Computed values

When Sr6Se2TeS3 [Cm] is calculated with PET-OMAD-S (machine-learned potential), the atomic volume is 29.1 Å³ per atom. We ran PBEsol on TiZnBi [I4/mmm] and found that its atomic volume is 19.8 Å³ per atom. When Ag2HPS4 [P1] is calculated with OFR2, the atomic volume is 19.1 Å³ per atom. Experimentally, HfSi (Pnma) has a volume of 16.97 Å³/atom (diffraction). When monoclinic HfSi [C2/c] is calculated with SevenNet-0 (machine-learned potential), the atomic volume is 17.2 Å³ per atom. We ran PBEsol on hexagonal IrTa3Zr2 [P63/mmc] and found that its atomic volume is 18.9 Å³ per atom. When tetragonal CdBeSi2P4 [I-4] is calculated with vdW-DF3-opt1, the atomic volume is 18.8 Å³ per atom. We ran r²SCAN on tetragonal LaBa8 [I4/mmm] and found that its atomic volume is 61.2 Å³ per atom. We ran r²SCAN on hexagonal Sn3Pt2Sc3 [P-62m] and found that its atomic volume is 20.4 Å³ per atom. We ran MACE-MPA-0 (machine-learned potential) on tetragonal Zn2Ni4La [I4/mmm] and found that its atomic volume is 14.6 Å³ per atom. We ran r²SCAN on tetragonal InCu2BaSe4 [I-42m] and found that its atomic volume is 25.4 Å³ per atom. When Pt5Zn4Ga [P4/mmm] is calculated with PBEsol, the atomic volume is 14.1 Å³ per atom. When TaNbO4F2 [Imm2] is calculated with PBEsol, the atomic volume is 15.2 Å³ per atom. We ran LDA on Ca6Si2NF [Fm-3m] and found that its atomic volume is 20.2 Å³ per atom. We ran PBE0 on Mg3HgTe4 [P-43m] and found that its atomic volume is 34.0 Å³ per atom. When monoclinic IrLi2Na2O4 [C2/m] is calculated with r²SCAN, the atomic volume is 11.1 Å³ per atom. When orthorhombic GaZnSr [Imm2] is calculated with PET-OMat-S (machine-learned potential), the atomic volume is 24.3 Å³ per atom.